Computed values

the yttrium scandium aluminum nitride YSc$_3$Al$_2$N$_6$ (C2) ((001) plane strained biaxially by -1%) was studied in GGA-PBEsol, where its reciprocal of the direction-averaged inverse hole effective mass equals 0.413 m_e.

As$_2$HfS$_6$Tl$_2$ (P$\bar{3}$) was studied in GGA-PBE, where its calculated band-gap energy equals 1.64 eV.

intermetallic Ni$_2$AuPb (Fm$\bar{3}$m) (lattice parameters set to Ni$_2$AuSn values) was studied in SCAN, where its magnetization M equals 0.00 μ_B/atom.

A 2D sheet of In$_2$SSe was studied in HSE06@PBE, where its calculated lowest direct bandgap equals 2.341 eV.

Within GGA-PBE, BaMnSb2 (I4/mmm) (+5.4% shear strain between [110] and [001]) (remark: not the ground state) is found to have a mean density of states in a window of roughly ±0.2 eV centred on E$_F$ of 0.815 states/eV per atom, a degree of spin polarisation around E$_F$ of -15.06 %, a largest local magnetic moment (spin contribution) of 3.727 μB, a strain-induced change in total energy of 6.417 meV atom⁻¹ and a shearing stress (τ) of 1.225 GPa. In the lab, BaMnSb2 (I4/mmm) shows an ordered moment of 3.95 μB (for Mn, at 4 K, by neutron diffraction, on a single crystal).

B$_2$CMo$_3$ (Amm2) (lattice parameters set to Ta$_3$CB$_2$ values) was studied in r²SCAN, where its average distance from each atom to its closest neighbor equals 1.969 Å and its average distance from the Mo site to its first coordination shell equals 2.379 Å.

the iron aluminum vanadium oxide Fe$_3$Al$_2$VO$_8$ (C2/m) was studied in PBE+U, where its largest local magnetic moment (spin contribution) equals 3.740 μB.

Within HSE, a 2D sheet of vanadium selenide VSe$_2$ (biaxially strained in plane by +2%) (remark: doubtful: the run may have ended in a false, metastable or unconverged electronic or spin state) is found to have a largest local magnetic moment (spin contribution) of 1.321 μB.

the cadmium zinc oxide CdZnO$_2$ (P$\bar{4}$m2) was studied in r²SCAN, where its calculated band-gap energy equals 0.37 eV.

Within GGA-PBEsol, H$_8$InN$_4$Rb (P4/n) (under biaxial strain of +1.5% in the (001) plane, other dimensions fixed) is found to have an average distance from each atom to its closest neighbor of 1.245 Å, a shortest H nearest-neighbour distance of 1.028 Å and a first-shell H bond distance (max.) of 1.030 Å.

A sheet of HfSTe (+0.5% biaxial strain in its plane) was studied in MACE-MPA-0 (machine-learned potential) (remark: without LO-TO splitting), where its highest-frequency Γ mode without LO–TO splitting equals 260 cm⁻¹.

Within GGA-PBEsol, Cd$_2$S$_5$Se$_3$Zn$_6$ (P3m1) is found to have a mean atomic volume of 21.7 Å3/atom.

Within EAM (force field), intermetallic PdAu (R$\bar{3}$m) ((0001) plane strained biaxially by +1%) is found to have a mean atomic volume of 16.0 Å3/atom.

Within GGA-PBEsol, CaHfO$_6$SrTa (I$\bar{4}$) is found to have a mean density of states in a window of roughly ±0.2 eV centred on E$_F$ of 0.238 states/eV per atom.

the zirconium tantalum aluminum carbide ZrTaAlC (P$\bar{3}$m1) was studied in GGA-PBEsol, where its mean density of states in a window of roughly ±0.2 eV centred on E$_F$ equals 0.335 states/eV per atom.

Within r²SCAN, N$_2$SZr$_2$ (P6$_3$/mmc) (uniaxial strain ∥ [1$\bar{1}$00]: -3%) (remark: without LO-TO splitting) is found to have a highest-frequency Γ mode without LO–TO splitting of 641 cm⁻¹.

Within GGA-PBEsol, intermetallic Th$_2$Sn$_3$Bi$_3$ (R$\bar{3}$m) ([0001] axis strained by +3%, remaining dimensions unchanged) (remark: doubtful) is found to have a mean density of states in a window of roughly ±0.2 eV centred on E$_F$ of 0.679 states/eV per atom.

cubic O$_3$SnSr was studied in GGA-PBE, where its heat of formation equals -2.12 eV/atom.

Within Stillinger-Weber (force field), Hg3S2Se (I-4m2) (remark: without LO-TO splitting) is found to have a highest-frequency Γ mode without LO–TO splitting of 343 cm⁻¹.

Within GGA-PBEsol, the iridium copper germanide IrCuGe$_2$ (Pnnm) is found to have a mean density of states in a window of roughly ±0.2 eV centred on E$_F$ of 0.357 states/eV per atom.

Within GGA-PBEsol, the tungsten oxide WO$_2$ (I4$_1$/amd) is found to have a mean atomic volume of 10.7 Å3/atom. As measured, WO2 (P21/c) has a volume of 11.09 Å³/atom (diffraction).

Al4PSb3 (Pmm2) was studied in SCAN (remark: doubtful: it includes the strain energy of another functional's geometry), where its heat of formation equals -0.30 eV/atom.

Within HSE, spinel CoFe$_2$O$_4$ (Fd$\bar{3}$m) is found to have a largest local magnetic moment (spin contribution) of 4.069 μB.

Ge3SSe2 (Immm) was studied in r²SCAN, where its ρ$_{calc}$ equals 5.301 g/cm3, its average distance from each atom to its closest neighbor equals 2.746 Å, its lattice parameter a equals 3.918 Å, its unit-cell parameter b equals 5.550 Å, its unit cell dimension c equals 11.75 Å and its Ge-site bond length averaged over the 6 nearest neighbours equals 2.772 Å.